rock-salt NaCl (space group Fm-3m) / HSE06+D3 / highest zone-centre mode frequency (LO/TO splitting included) 275 cm⁻¹ / zone-center LO phonon frequency 275 cm⁻¹; vs observed: zone-centre LO phonon 267 cm⁻¹ (infrared optical spectra)
orthorhombic YNiAl$_2$ (space group Cmcm) / DFT (PBEsol) / lattice parameter a 4.014 Å / b lattice parameter 10.153 Å / cell length c 6.806 Å
gamma-Ge3N4 (space group Fd-3m) / r²SCAN+D4 / V/N 9.8 Å³/atom
triclinic CuWO$_4$, using the r²SCAN-relaxed structure / CAM-B3LYP / calculated E$_g$ (direct) 6.70 eV
cubic Nd$_2$Zr$_2$O$_7$ (space group Fd-3m) / BLYP / heat of formation -3.59 eV per atom; vs observed: formation enthalpy -967.24 kcal/mol (298 K)
tetragonal Tl$_4$PbTe$_3$ (space group I4/mcm) / DFT-LDA / lattice parameter a 8.638 Å / cell length c 12.847 Å; vs observed: a = 8.841 Å (tetragonal)
L12 Mn3Ir (space group Pm-3m) / r²SCAN+D3 / net spin moment 0.92 Bohr magnetons per atom
FeB-type MnB (space group Pnma) / DFT-LDA / V/N 7.8 Å³/atom; vs observed: volume 8.59 Å³/atom (300 K, diffraction)
Heusler Ni2HfAl (space group Fm-3m) / r²SCAN+rVV10 / lattice parameter a 6.025 Å; vs observed: a = 6.08 Å
orthorhombic CsSmCdSe$_3$ (space group Cmcm), after r2SCAN+rVV10 structural relaxation / B3LYP (remark: 4f levels left out) / calculated E$_{gap}$ 3.37 eV; vs observed: band gap 2.45 eV (single crystal, (001) face)
Cu12Sb4S13 (space group I-43m) / BLYP / orientation-averaged shear modulus G 14.3 GPa / aggregate Young's modulus 38.9 GPa / isotropic Poisson ratio ν 0.361 / single-crystal elastic constant C11 66.5 GPa / single-crystal elastic constant C12 36.6 GPa / single-crystal elastic constant C13 36.6 GPa; vs observed: Young's modulus 34 GPa (tetrahedrite), Poisson's ratio 0.34 (tetrahedrite)
orthorhombic BaI2 (space group Pnma) / vdW-DF-cx / V/N 40.5 Å³/atom; vs observed: volume 42.18 Å³/atom (diffraction)